[DFT-r2SCAN] Ba₃PtHg (space group I4mm): formation energy per atom = -0.58 eV per atom
[DFT-r2SCAN] YIr₂B₂C (space group I4/mmm): volume = 12.5 A^3/atom
[r2SCAN+rVV10] Zn₂SeCl₂ (space group P-4m2): conduction-band effective mass = 0.30 m0
[r2SCAN+rVV10] TlBSe₃ (space group Cc) (remark: without LO-TO splitting): highest-frequency Γ mode without LO–TO splitting = 663 cm-1
[PBEsol against the same mixture] Li₃(N₃)Br₂ (space group C2/m), compare: mixture: energy above the competing phase assemblage at the GGA-PBEsol level = 18 meV per atom
[an optimally tuned hybrid (PBE-based)] KClO3 (space group R3m): computed E_g^dir − E_g (optimally tuned hybrid) = 0.05 eV, tuned short-range exact-exchange mixing parameter = 48.1 %, Wannier spread Ω of the orbital used for tuning = 3.14 Å²
[DFT-HSE06] CsSbCl₆ (space group R-3): computed minimum direct band gap = 3.48 eV
[DFT-r2SCAN] SrLaNi₃CuP₄ (space group Pmm2): formation energy per atom = -0.89 eV per atom
[r2SCAN, averaged at 300 K] CaTeO4 (space group Pbcn): mean hole effective mass m_h* = 5.11 m0
[r2SCAN+rVV10] CuZnCl3 (space group R-3c): formation energy per atom = -1.04 eV per atom
[DFT-HSE06] Sr2ZnAs2 (space group Pmmn): volume = 27.3 A^3/atom
[r2SCAN, from the optical spectrum] BaHg₂Tl₆ (space group P-31m), wavelength: 633, thickness: 10: plasma frequency of the conduction electrons = 4.93 eV
[DFT-r2SCAN] BaTlH (space group Cmcm): volume = 28.5 A^3/atom
[GW (G0W0@r2SCAN)] SrMg₂As₂ (space group P-3m1), start: r²SCAN: computed band-gap energy = 2.41 eV
[DFT-r2SCAN] B-Ta2O5 (space group C2/c): volume = 12.0 A^3/atom [experiment: Ta2O5 (Pmmm): volume 12.73 Å³/atom (diffraction)]
[DFT-HSE06] BiCl₂F (space group P2₁/m): computed minimum direct band gap = 4.14 eV